Computed values

NbAl₂Mn₃ in P4/mmm, no. 123, fixed HfAl₂Mn₃ cell; DFT (LDA) (remark: doubtful: it relaxed to a cell whose proportions differ from the given one's by over 8%); density of states N(E) averaged over approximately EF ± 0.2 eV 0.948 states/eV per atom; spin polarisation of the electronic states near the Fermi level -75.89 %; highest spin moment of any atom 1.756 Bohr magnetons
CaSiF₆ in Fm3̄m, no. 225; vdW-DF-cx (remark: without LO-TO splitting); highest optical phonon frequency at Γ 708 1/cm
Bi₂Se₂IBr in Pm, no. 6, uniaxial strain ε = +2.4% along [001]; DFT (LDA); cell volume per atom 31.5 A^3/atom
V₂CGa in P6₃/mmc, no. 194; SOGGA11; density of states N(E) averaged over approximately EF ± 0.2 eV 0.639 states/eV per atom
ZnMoO4 in P2/c, -4.5% biaxial strain in the (100) plane, other dimensions held; DD-RSH-CAM; calculated direct band gap 4.746 eV [experiment: unstrained ZnMoO4 (wolframite, P2/c): band gap = 3.22 eV]
TaRh₂Al₃ in P4/mmm, no. 123; PET-OMat-S (machine-learned potential); highest phonon frequency at q = 0 for the cell used in the calculation 370.1 1/cm
In₂Ga₃BN₆ in Pmm2, no. 25; DFT (PBEsol); electron band mass 0.13 m_0
In3Se2S2 in C2/m; DFT (LDA) (remark: doubtful: it includes the strain energy of another functional's geometry); formation energy from the elements -0.56 eV per atom
CaAgSb in P63mc; DFT (LDA) (remark: without LO-TO splitting); highest optical phonon frequency at Γ 224 1/cm
CdSiPSb in I2₁2₁2₁, no. 24; DFT (r2SCAN); harmonic mean of the directional hole effective masses 0.218 m_0
Ca₂AuCu in Fm3̄m, no. 225; hybrid DFT (HSE06); calculated band gap Eg 0.00 eV
Be₂SnZn₂S₅ in Imm2, no. 44; DFT (PBEsol) (remark: without LO-TO splitting); highest optical phonon frequency at Γ 594 1/cm
Ir2In3 in P-3m1; vdW-DF-C09; calculated band gap Eg 0.00 eV
CsCl-type RhIn in Pm3̄m, no. 221; DFT (LDA); ⟨vF⟩ 3.854 10⁵ m/s
In₃GaSb₄ in I4̄2m, no. 121; DFT (PBEsol); lowest Γ-point phonon frequency excluding acoustic modes (imaginary reported as negative) 38.85 1/cm; average κL at 300 K 10.12 W/(m·K); in-plane (⊥ c) lattice thermal conductivity at 300 K 10.33 W/(m·K); c-axis component of the lattice thermal conductivity tensor at 300 K 9.692 W/(m·K); isotropic average of the lattice thermal conductivity tensor at 300 K in the absence of isotopic disorder 10.17 W/(m·K)
Ti₂PtNiGe₂ in R3m, no. 160, uniaxial strain ∥ [0001]: +2%, transverse dimensions constant; DFT (r2SCAN); strain energy Es 5.634 meV/atom; uniaxial normal stress (compression negative) 5.460 GPa
Sn3TeSeI2 in Cm; OFR2; cell volume per atom 34.9 A^3/atom
CaIr₂BP in I4mm, no. 107; r2SCAN+rVV10; cell volume per atom 15.0 A^3/atom
kotulskite (PdTe) in P6₃/mmc, no. 194, biaxially strained by +0.5% in the (0001) plane; PET-OMat-S (machine-learned potential); strain energy Es 0.533 meV/atom; avg. in-plane stress (+ = tension) 0.756 GPa
MgGeN2 in I-42d; DFT (r2SCAN); lowest Γ-point phonon frequency excluding acoustic modes (imaginary reported as negative) 258.7 1/cm
Ti₂NbC₂Si in P6̄m2, no. 187; DFT (r2SCAN); cell volume per atom 12.3 A^3/atom
WAg in P4/nmm, no. 129; DFT (r2SCAN); formation energy from the elements 0.49 eV per atom
AgHg₂InSe₄ in I4̄2m, no. 121, biaxially strained by -1% in the (001) plane; rev-vdW-DF2; strain energy Es 0.606 meV/atom; avg. in-plane stress (+ = tension) -0.315 GPa
NiPtAg₂O₄ in P2/m, no. 10; PET-OMat-S (machine-learned potential); lowest Γ-point phonon frequency excluding acoustic modes (imaginary reported as negative) 24.87 1/cm
Fe₇Al₂ in P3̄m1, no. 164; DFT (r2SCAN); cell volume per atom 12.0 A^3/atom
zircon-type LuVO₄ in I4₁/amd, no. 141, uniaxial strain ε = +1% along [110]; DFT (PBEsol) (remark: without LO-TO splitting); highest optical phonon frequency at Γ 905 1/cm [experiment: unstrained LuVO4 (I41/amd): highest zone-centre phonon = 899 cm⁻¹ (Raman)]
In5P2As2Sb in Imm2; r2SCAN+D4 (remark: doubtful: the gap is so narrow that the bands may be crossed or inverted); calculated direct band gap 0.033 eV
Al₃PAs₂ in P3m1, no. 156, uniaxial strain ε = -1% along [11̄00]; r2SCAN-L; calculated band gap Eg 1.56 eV
Ru₂Al₃ in P3̄m1, no. 164; DFT (PBEsol); formation energy from the elements -0.42 eV per atom
NiAu₂ in I4/mmm, no. 139; PET-OMat-S (machine-learned potential); stiffness matrix element C44 54.33 GPa; Hill-averaged Poisson ratio 0.403; longitudinal acoustic velocity (polycrystalline average) 3.437 km/s; transverse wave speed cT in a polycrystalline solid 1.385 km/s; Debye temperature from elastic wave velocities 187.4 K
NaO in P6₃/mmc, no. 194; hybrid DFT (HSE06); calculated band gap Eg 3.90 eV
LaScGa₂ in P4/mmm, no. 123; BEEF-vdW; density of states N(E) averaged over approximately EF ± 0.2 eV 0.643 states/eV per atom; ⟨vF⟩ 3.581 10⁵ m/s